Simulation summary

orthorhombic RhNb (Pmma, No. 51) by PBEsol → volume per atom 15.3 A^3/atom; vs measured: RhNb (P4/mmm): volume 15.38 Å³/atom (diffraction)
L12 Cu₃Au, Ag replacing Cu, 1/24 substitution by LDA → electronic DOS in a window of about ±0.4 eV centered on the Fermi energy 0.289 states/eV per atom
monoclinic WTaSSe₃ (Cm, No. 8), Nb replacing Ta (next to 1 S and 5 Se), 1/4 substitution by rVV10 → electronic DOS in a window of about ±0.4 eV centered on the Fermi energy 0.388 states/eV per atom
CaMgP2Se6 (R3), sheet, 3 layers by HSE06+D3 → calculated minimum direct energy gap 3.160 eV
antifluorite Mg2Ge (Fm-3m), Ir substituting for Mg, 1 in 32 by HSE06 (remark: doubtful: a hybrid seldom loses a moment, so this one has probably kept a false state from its start) → calculated widest gap in the density of states around EF 0.344 eV, calculated HOMO-LUMO gap 0.000 eV, total magnetic moment per cell 0.000 Bohr magnetons, highest spin moment of any atom 0.000 Bohr magnetons; vs measured: undoped Mg2Ge (Fm-3m): band gap 0.74 eV (extrapolated to 0 K)
hexagonal CoFe₃Ta₂ (P6₃/mmc, No. 194), (10-10) facet, t_film = 12.2 Å by EAM (force field) → surface energy γ 2.52 J/m2
hexagonal In₃NiCa₃Ge₂ (P-62m, No. 189), (10-10) facet, t_film = 18.9 Å by SG4 → electron work function 3.13 eV
tetragonal ZnAg₂Ca₃ (P4/mmm, No. 123), (101) facet, t_film = 6.9 Å by LDA (remark: doubtful) → electronic DOS in a window of about ±0.2 eV centered on the Fermi energy 0.534 states/eV per atom
FeRhNi6 (P-6m2), neutral Ni vacancy (site 2 of 2), 24-atom cell, from the pure elements by r²SCAN → formation energy E_f 1.47 eV
Nb6Cu7 (R-3m), (10-11) surface, 12.6 Å film by PBEsol → electronic DOS in a window of about ±0.2 eV centered on the Fermi energy 0.961 states/eV per atom
4H-Ag, (11-20) facet, t_film = 5.7 Å by HSE06 (remark: doubtful) → electronic DOS in a window of about ±0.2 eV centered on the Fermi energy 0.390 states/eV per atom
monoclinic NpSeO₅ (P2₁/m, No. 11), ultrathin sheet, number of layers: 2 by PBEsol+U+D4 → magnetization M 0.14 Bohr magnetons per atom